First-principles data

Sc3In2N5 [C2/m] | PET-OMAD-S (machine-learned potential) | B_0 187 GPa
Be3La2As2P2 [Amm2] | PET-MAD-S 1.6 (machine-learned potential) | B_0 69 GPa
Cs3La3Si2I4 [Cc] | PET-OMat-S (machine-learned potential) | B_0 15 GPa
Na3LiH8N4 [C2] | PET-OMAD-S (machine-learned potential) | B_0 14 GPa
Si5C3 [P-43m] | PBEsol | B_0 165 GPa
Ag8OF3 [P-3m1] | SevenNet-l3i5 (machine-learned potential) | B_0 84 GPa
Si2GeC [P-4m2] | GFN1-xTB (tight binding) | B_0 125 GPa
CaCdSn2O6 [R3] | SevenNet-0 (machine-learned potential) | B_0 128 GPa
In2AlGaS6 [R3] | MACE-MPA-0 (machine-learned potential) | B_0 71 GPa
PdSeS [Pca21] | PBEsol | B_0 46 GPa
PtCuSn2 [Pnnm] | PET-OMat-S (machine-learned potential) | B_0 108 GPa
zinc-blende SiSn | PET-OMAD-S (machine-learned potential) | B_0 56 GPa
cubic AlN [F-43m] | MACE-MPA-0 (machine-learned potential) | B_0 206 GPa [experiment: AlN (P63mc): bulk modulus 211 GPa]
MgAg2 [Fd-3m] | EAM (force field) | B_0 79 GPa
β-Si3N4 [P6_3/m] | PET-OMat-S+D3(BJ) (machine-learned potential) | B_0 240 GPa [experiment: bulk modulus 236 GPa (β)]
Y4SbAsS3 [P-6m2] | PBEsol (remark: doubtful: differences from other cells or methods may come from unequal k-meshes, smearings or other settings) | B_0 67 GPa